When Mg2Zn2SeTe3 (Cm, #8) (at the lattice parameters of Mg2Zn2STe3) is calculated with DFT-PBEsol (remark: without LO-TO splitting), the highest optical phonon frequency at Γ is 307 cm^-1.
When Ba3Sc2ZrO9 (P-3m1, #164) ((11-20) plane strained biaxially by +1.5%) is calculated with DFT-r2SCAN, the a is 5.972 Å, the c-axis length is 7.374 Å, the density is 5.448 g cm⁻³, the average nearest-neighbour interatomic distance is 2.266 Å, the shortest Sc–neighbor distance in the first coordination shell is 2.099 Å and the distance from Sc to its farthest first-shell neighbor is 2.141 Å.
We ran DFT-r2SCAN on V2CN (P3m1, #156) (at the lattice parameters of Ta2CN) and found that its average nearest-neighbour interatomic distance is 2.036 Å and its ⟨dNN⟩ (V site, 4-fold coordination) is 2.066 Å.
When W3Te5Se (Cm, #8) is calculated with r²SCAN+rVV10, the hole effective mass (harmonic mean over directions) is 1.217 m₀.
We ran DFT (LDA) on Cd4HgSSe4 (R3m) (+0.8% biaxial strain in the (0001) plane) and found that its strain energy is 0.986 meV per atom and its mean in-plane stress (negative in compression) is 0.742 GPa.
We ran mBEEF on L12 Mn3Ge (Pm-3m) (-1% biaxial strain in the (001) plane) and found that its volume per atom is 12.2 Å³ per atom.
When Au2AgCu (P4/mmm, #123) is calculated with DFT-PBEsol, the Debye temperature from elastic constants is 202.4 K.
As measured, unstrained BaTiO3 (Amm2) has a highest zone-centre phonon of 532 cm⁻¹ (Raman scattering). We ran DFT-r2SCAN on orthorhombic perovskite BaTiO3 (under +3.38% shear between [100] and [001]) (remark: without LO-TO splitting) and found that its highest optical phonon frequency at Γ is 559 cm^-1.
We ran DFT-r2SCAN on PbSi7C2Ge6 (Imm2, #44) and found that its DOS within ~0.4 eV of EF is 0.189 states/eV per atom.
We ran DFT-HSE06 on La2Rh (R-3m) (-1.6% biaxial strain in the (0001) plane) and found that its DOS within ~0.2 eV of EF is 0.869 states/eV per atom, its Fermi-surface average of vF is 3.845 10⁵ m/s, its strain energy is 3.145 meV per atom and its mean in-plane stress (negative in compression) is -1.025 GPa.
When Y2In2Se5S (Cm, #8) (-4.5% uniaxial deformation along [001]) is calculated with r²SCAN+D3(BJ), the volume per atom is 27.7 Å³ per atom.
We ran HSEsol on La3Y2Si2O12 (C2/m) and found that its volume per atom is 13.1 Å³ per atom.
We ran DFT-HSE06 on YBiO2Se (Cmcm, #63) and found that its E_f is -2.08 eV per atom.
We ran SevenNet-0 (machine-learned potential) on LiTcF6 (Fm-3m) (remark: without LO-TO splitting) and found that its highest optical phonon frequency at Γ is 642 cm^-1.
We ran DFT-PBEsol on Mn5Rh (P-62m, #189) and found that its DOS within ~0.2 eV of EF is 1.224 states/eV per atom, its G_VRH is 152.2 GPa, its Young's modulus E in the Hill approximation is 392.5 GPa, its elastic stiffness c11 is 499.7 GPa, its elastic stiffness c12 is 238.8 GPa and its elastic stiffness c13 is 182.4 GPa.
When CaSn2 (P-3m1, #164) is calculated with DFT-PBEsol, the bulk modulus is 40 GPa.
We ran DFT-r2SCAN on Rb2NaInF6 (I4/m, #87) (remark: doubtful) and found that its volume per atom is 16.2 Å³ per atom.
We ran N12 on Zn2SSe (I-42d, #122) and found that its E_f is -0.70 eV per atom.
When ZrSi5N8 (R-3m, #166) (at the lattice parameters of ZrGe5N8) is calculated with GLLB-SC, the computed direct band gap is 2.704 eV.
Measurements on BaSe (NaCl type, Fm-3m) find a smallest direct gap of 3.66 eV (single crystal, 2 K, direct gap at X point). When BaSe (P6_3/mmc, #194) is calculated with DFT (LDA), the computed direct band gap is 1.738 eV.
We ran MACE-MPA-0 (machine-learned potential) on RhCu2 (P-62m, #189) and found that its lowest optical-branch frequency at the BZ center (negative for an imaginary mode) is -33.13 cm^-1.
We ran DFT-r2SCAN on Ti2InAlC (P4/mmm) and found that its basal-plane ρe-ph at 300 K is 44.74 μΩ cm, its phonon-induced electrical resistivity in the c direction at 300 K is 43.67 μΩ cm, its λep is 0.554 and its electron MFP at 300 K is 3.189 nm.
When MoCu (P2_1/m, #11) (at the lattice parameters of MoAg) is calculated with DFT-r2SCAN, the λep is 0.582 and the electron MFP at 300 K is 4.340 nm.
We ran DFT-HSE06 on YScCTe (P6_3mc, #186) and found that its lowest optical-branch frequency at the BZ center (negative for an imaginary mode) is 76.84 cm^-1.